When the (11-1) surface of B8O (space group Cm) is calculated with DFT (r2SCAN) (remark: may be polar), the surface energy γ is 2.70 J/m².

We ran r²SCAN+rVV10 on BaIn2P2 (space group P2_1/m) and found that its formation energy per atom is -0.77 eV per atom.

When Ga4GeSb2Te (space group I-42m) (temperature: 300) is calculated with DFT (PBEsol), the four-phonon scattering fraction for heat-carrying phonons at 300 K (BTE, PBEsol) is 13.6 % and the phonon mean free path at 50% cumulative lattice thermal conductivity at 300 K (BTE, PBEsol) is 175.3 nm.

When CoAl2 (space group Fd-3m) is calculated with DFT (r2SCAN), the ρ(300 K) for 8 nm × 8 nm wire (r2SCAN, SOC-corrected where applicable) is 43.4 μΩ cm, the electron transport relaxation time τ_tr at 300 K (Drude model, r2SCAN, incl. any SOC correction) is 13.1 fs, the phonon-limited resistivity at 77 K from the Ziman formula (r2SCAN, including any spin-orbit correction) is 2.93 μΩ cm, the ħω_p (r2SCAN, incl. any SOC correction) is 3.63 eV, the d ln ρ_e-ph/dT at T = 300 K (r2SCAN, SOC-corrected where applicable) is 0.392 % per K and the resistivity anisotropy ρ_max/ρ_min (r2SCAN, with any spin-orbit correction) is 1.00.

When Fe5SiB2 (space group I4/mcm) is calculated with time-dependent r²SCAN, the position of the main maximum of −Im(1/ε) in TD-DFT is 23.9 eV.

When Sc2AlB2 (space group Cmmm) is calculated with DFT (r2SCAN), the mean atomic volume is 13.5 A^3/atom.

We ran r²SCAN+D4 on GaAl2Te3 (space group C2/m) and found that its B_0 is 20 GPa.

When Rb2PtSb (space group Cmcm) is calculated with r²SCAN+rVV10, the mean atomic volume is 33.5 A^3/atom.

We ran r²SCAN+rVV10 on Ca2AsBr (space group R-3m) and found that its phononic thermal conductivity κ_ph parallel to the crystallographic a axis at 300 K from the BTE at the r2SCAN level is 2.32 W m⁻¹ K⁻¹, its r2SCAN lattice thermal conductivity κ_L in the b direction at 300 K from the phonon Boltzmann equation is 2.32 W m⁻¹ K⁻¹, its phonon thermal conductivity along the c axis at 300 K from r2SCAN Boltzmann transport calculations is 1.58 W m⁻¹ K⁻¹, its Λ at κ_cum/κ_L = 0.5 (r2SCAN phonon BTE, 300 K) is 7.6 nm, its isotope-pure κ_ph at T = 300 K, averaged over directions (BTE, r2SCAN) is 2.09 W m⁻¹ K⁻¹ and its proportion of heat-carrying phonon scattering due to four-phonon interactions in an r2SCAN BTE calculation at 300 K is 19.6 %.

We ran hybrid DFT (HSE06) on Na2Y2O(BO3)2 (space group P2_1/c) and found that its theoretical bandgap is 6.19 eV.

We ran Boltzmann equation in r²SCAN+U on γ-Ni2SiO4 (remark: without scattering by spins) and found that its lattice thermal conductivity anisotropy κ_max/κ_min at 300 K (r2SCAN+U, BTE) is 1.00, its minimum over directions of the lattice thermal conductivity κ_l at 300 K from Boltzmann transport using r2SCAN with a Hubbard U correction is 28.45 W m⁻¹ K⁻¹, its Tr(κ_ph)/3 at 300 K from the phonon Boltzmann equation at the r2SCAN+U level is 28.45 W m⁻¹ K⁻¹ and its orientationally averaged lattice contribution to the thermal conductivity for a crystallite size of 20 nm at 300 K (DFT+U, r2SCAN functional) is 7.06 W m⁻¹ K⁻¹.

We ran r²SCAN+rVV10 on Y3ThBi4 (space group Cmmm) and found that its mean atomic volume is 31.8 A^3/atom.

When the (110) surface of Fe3Co4Al (space group Im-3m) is calculated with DFT (r2SCAN), the surface energy γ is 2.64 J/m².

When NbBe2 (space group P6_3/mmc) is calculated with r²SCAN+rVV10, the density is 5.33 g cm⁻³, the decomposition energy ΔE_d (compound minus competing phases) is 17 meV/atom, the crystal binding energy relative to isolated atoms is 5.06 eV per atom and the total DOS at the Fermi energy is 0.45 per eV per atom. When NbBe2 (Fd-3m) is measured, the density is 5.279 g/cm³ (X-ray density).

When β-Y2Si2O7 is calculated with DFT (r2SCAN), the phononic thermal conductivity κ_ph parallel to the crystallographic a axis at 300 K from the BTE at the r2SCAN level is 10.05 W m⁻¹ K⁻¹, the r2SCAN lattice thermal conductivity κ_L in the b direction at 300 K from the phonon Boltzmann equation is 6.04 W m⁻¹ K⁻¹, the phonon thermal conductivity along the c axis at 300 K from r2SCAN Boltzmann transport calculations is 7.96 W m⁻¹ K⁻¹, the Λ at κ_cum/κ_L = 0.5 (r2SCAN phonon BTE, 300 K) is 32.5 nm, the isotope-pure κ_ph at T = 300 K, averaged over directions (BTE, r2SCAN) is 8.05 W m⁻¹ K⁻¹ and the proportion of heat-carrying phonon scattering due to four-phonon interactions in an r2SCAN BTE calculation at 300 K is 16.8 %. When it is measured, the thermal conductivity is 5.4 W/(m K) (295 K) and the thermal conductivity is 6.3 W/(m K) (polycrystal, 295 K, steady-state thermoreflectance).

We ran Boltzmann equation in the hybrid HSE06 on RhSbO4 (space group Cmmm) (temperature: 300) and found that its mean phonon thermal conductivity at 300 K from Boltzmann transport with the HSE06 hybrid functional is 57.26 W m⁻¹ K⁻¹, its LTC in the most thermally resistive direction at 300 K from the phonon Boltzmann equation at the HSE06 level is 37.47 W m⁻¹ K⁻¹, its lattice thermal conductivity anisotropy ratio κ_max/κ_min at 300 K (BTE, HSE06) is 2.22, its average fractional linewidth Γ/ω at T = 300 K from the HSE06 phonon BTE is 0.60 % and its relative coherence contribution to the lattice thermal conductivity at 300 K (BTE, HSE06) is 0.00 %.

We ran DFT (r2SCAN) on a (101) slab of tetragonal Cr2B (no spin) and found that its surface energy γ is 3.67 J/m².

We ran DFT (r2SCAN) on HfW2O8 (space group C2/c) and found that its theoretical bandgap is 3.93 eV.

When MgHgCd2Te4 (space group I-42m) (temperature: 600, bands: hse06, doping: 19) is calculated with Boltzmann transport at a constant relaxation time (r²SCAN's bands fitted to HSE06's, with spin-orbit coupling), the Seebeck coefficient at 600 K and an electron concentration of 10¹⁹ cm⁻³ in the constant relaxation time approximation is -135 μV K⁻¹, the transport effective mass at an electron density of 10¹⁹ cm⁻³ and 600 K is 0.15 m0, the N_v*K* (n-type, 10¹⁹ cm⁻³, 600 K) is 0.8, the maximum n-type power factor at 600 K (τ = 10 fs) is 3.5 μW/(cm K²), the peak thermoelectric power factor (PF) for electrons along the most favorable axis at 600 K with a constant relaxation time of 10 fs is 3.6 μW/(cm K²) and the ratio of the maximum n-type power factor along the best axis to the worst-axis power factor at the same carrier concentration and 600 K is 1.1.

When Fe5Co (space group Cmmm) is calculated with r²SCAN, with independent particles, the imaginary refractive index k of the film at 193 nm is 1.63, the n (film, λ = 193 nm) is 0.83 and the absorber thickness for OD = 3 at λ = 193 nm is 70 nm.

When RuSbO4 (space group I4_1md) is calculated with Meep, on r²SCAN with the gap of HSE06, the wire-grid polarizer extinction ratio at 248 nm is 13.0 dB and the wire-grid polarizer transmittance at 248 nm is 61 %.

When a (151) slab of Y2CuSn6 (space group Cmmm) is calculated with DFT (r2SCAN), the work function φ is 4.16 eV.

When Zr3GeO8 (space group I-42m) is calculated with r²SCANh, the static k value is 22.3.

We ran r²SCAN+rVV10, from the optical spectrum on Sr2Nb5O9 (space group P4/mmm) and found that its ħω_p (Drude) is 3.12 eV.

We ran DFT (r2SCAN) on Hf4ZrN5 (space group I4/m) and found that its Fermi-surface variation of the superconducting energy gap Δ calculated with r2SCAN is 50 %, its clean-limit coherence length (r2SCAN) is 64 nm, its clean-limit London penetration depth (r2SCAN) is 33 nm, its λ_ep⟨(ħω)²⟩ with the r²SCAN functional is 1122 meV² and its Allen–Dynes logarithmic average frequency is 24.0 meV.

We ran perturbation theory for the dielectric response (r²SCAN) on Rb2PtS2 (space group Immm) and found that its ε_∞ (polaron model input) is 4.97.

When zircon-type HfSiO4 is calculated with hybrid DFT (HSE06), the mean atomic volume is 10.8 A^3/atom. Experiment gives it a volume of 10.73 Å³/atom (diffraction).

We ran r²SCAN+rVV10 on Ge5Te4Se (space group I4/mmm) and found that its shear modulus μ is 45 GPa and its Young's modulus of elasticity is 106 GPa.

When BiIrS (space group P213) is calculated with HSE06 with spin-orbit coupling where it matters, averaged at 300 K, over all directions, the average hole effective mass (HSE06) is 0.397 m0.

We ran hybrid DFT (HSE06) on LaNb7O19 (space group P321) and found that its theoretical minimum direct energy gap is 3.82 eV.

When Ga2GeO5 (space group Pnnm) is calculated with DFT (r2SCAN), the formation energy per atom is -1.97 eV per atom.

We ran DFT (r2SCAN) on MgP2 (space group Pna21) (gap: HSE06, wavelength: 589, thickness: 500) and found that its theoretical Kane parameter E_p for the transition across the lowest direct bandgap is 0.21 eV.